Crystal & Symmetry & System & expt. & Functional & Remark & Result \\
\hline
Zr3Se5Te & P3m1 & - & - & r2SCAN+D3(BJ) & doubtful & volume 26.4 Å³/atom \\
As4 Si3 & #220 & - & - & DFT (LDA) & - & theoretical band gap 0.00 eV \\
ordered Ga0.25Al0.75 & #65 & - & - & PET-OMat-S (machine-learned potential) & - & volume 16.9 Å³/atom \\
ordered Hf0.25Ti0.75Si & #11 & uniaxial strain ∥ [100]: -2.25%, transverse dimensions constant & - & DFT-PBE & - & density of states within about 0.4 eV of the Fermi level 0.388 states/eV per atom; energy relative to the unstrained cell 7.979 meV/atom; uniaxial stress, positive in tension -7.303 GPa \\
ordered WGe0.5Si1.5 & #38 & under biaxial strain of +3% in the (100) plane & - & DFT (r2SCAN) & - & density of states within about 0.2 eV of the Fermi level 0.112 states/eV per atom \\
Ba3 O9 Sn1 Ti2 & #123 & P = 16 GPa & - & DFT-PBE & - & theoretical smallest direct gap 2.091 eV \\
cobalt blue (CoAl2O4) & - & under biaxial strain of +2.4% in the (001) plane & - & DFT-PBEsol & - & volume 9.6 Å³/atom \\
Al1 In1 O4 Zn1 & #74 & ε_[010] = -3%, uniaxial & - & DFT-PBEsol & - & energy relative to the unstrained cell 6.406 meV/atom; uniaxial stress, positive in tension -6.207 GPa \\
ordered Sn0.25Si0.75 & #115 & - & - & DFT-PBEsol & without LO-TO splitting & top optical phonon 454 cm-1 \\
Co1 Cu2 Ga1 & #225 & - & - & DFT-PBEsol & - & largest spin moment on one atom 0.650 μB \\
Co2 Ge1 S2 Se1 & #4 & under biaxial strain of +1.2% in the (010) plane & - & DFT-PBEsol & - & volume 14.3 Å³/atom \\
Zr2AlC MAX phase & #194 & ε_[0001] = -0.5%, uniaxial & unstrained Zr2AlC (P63/mmc): a = 3.32, c = 14.56 Å, density 5.3 g/cm³ (theoretical density from lattice parameters) & DFT (r2SCAN) & - & lattice constant a 3.323 Å; lattice constant c 14.50 Å; density 5.303 g/cm³; mean distance to the nearest neighbour 2.484 Å; shortest distance from Zr to its first shell of neighbours 2.297 Å; longest distance from Zr to its first shell of neighbours 2.297 Å \\
N3 Nb1 Ta1 V1 & #156 & P = 2 GPa & - & DFT-PBEsol & - & density of states within about 0.4 eV of the Fermi level 0.304 states/eV per atom \\
CrGaS2Br2 & - & sheet & - & hybrid DFT (HSE06) & doubtful & ionization energy 6.82 eV \\
O8 Si1 Zr3 & #215 & - & - & rigid-ion Morse (force field) & - & volume 10.8 Å³/atom \\
Lu8 Te1 & #189 & uniaxial strain ∥ [11-20]: -3%, transverse dimensions constant & - & DFT (r2SCAN) & - & theoretical band gap 0.00 eV \\
AlB2N3 & Cm & -2.4% biaxial strain in the (001) plane & - & DFT (LDA) & - & hole mass (harmonic mean over directions) 1.052 m_e; energy relative to the unstrained cell 18.56 meV/atom; mean in-plane stress, positive in tension -13.23 GPa \\
Cd1 O2 Sn1 & #99 & - & - & DFT (LDA) & - & volume 16.1 Å³/atom \\
Li1 Nb1 O3 & #12 & ε_[010] = +1.6%, uniaxial & - & DFT-PBEsol & - & longest distance from Li to its first shell of neighbours 2.055 Å; mean transverse strain -0.103 % \\
Mo1 N2 Nb1 & #51 & - & - & DFT-PBEsol & doubtful: it includes the strain energy of another functional's geometry & energy relative to the P-3m1 order with 25% unlike pairs -10.48 meV/atom \\
Zn5S3SeTe & R3m & - & - & MACE-MPA-0 (machine-learned potential) & - & volume 22.7 Å³/atom \\
B4 C4 Sc1 Sr1 & #83 & - & - & DFT-PBE & - & density of states within about 0.2 eV of the Fermi level 0.115 states/eV per atom \\
Sn & Pm-3m & - & Sn (I41/amd): Poisson's ratio 0.36 & DFT-PBEsol & - & elastic constant C44 2.26 GPa; Poisson's ratio (Hill average) 0.386 \\
P1 Re3 & #121 & - & - & DFT-PBE & - & density of states within about 0.4 eV of the Fermi level 0.605 states/eV per atom \\
N1 Zr1 & #194 & ε_[1-100] = -1%, uniaxial & unstrained N1 Zr1 (cubic, Fm-3m): density 7.3 g/cm³ (293 K) & DFT-PBE & - & lattice constant a 3.172 Å; lattice constant c 5.504 Å; density 7.240 g/cm³; mean distance to the nearest neighbour 2.284 Å; shortest distance from Zr to its first shell of neighbours 2.284 Å; longest distance from Zr to its first shell of neighbours 2.301 Å \\
Ni1 Si4 Ta3 & #6 & - & - & DFT-PBE & - & density of states within about 0.2 eV of the Fermi level 0.434 states/eV per atom \\
Ba2 Fe3 La1 O9 & #164 & ε_[11-20] = +1%, uniaxial & - & PET-OMat-S (machine-learned potential) & - & volume 12.7 Å³/atom \\
anatase HfO2 & #141 & - & - & DFT-PBE & - & lowest optical phonon at the zone centre (negative if imaginary) 114.5 cm⁻¹ \\
ilmenite TiFeO3 & #148 & - & volume 10.53 Å³/atom (diffraction) & SevenNet-0 (machine-learned potential) & - & volume 10.9 Å³/atom \\
ordered Ga0.5Al0.5N & #156 & under biaxial strain of +3% in the (0001) plane & - & PBE+D3(BJ) & doubtful: it includes the strain energy of another functional's geometry & energy relative to the unstrained cell 21.86 meV/atom \\
Mg1 O6 Sr2 W1 & #87 & under biaxial strain of +1% in the (001) plane & - & DFT-PBE & - & strain normal to the (001) plane -0.738 % \\
AlBP2 & R3m & - & - & HSE06@PBE & - & theoretical band gap 1.32 eV \\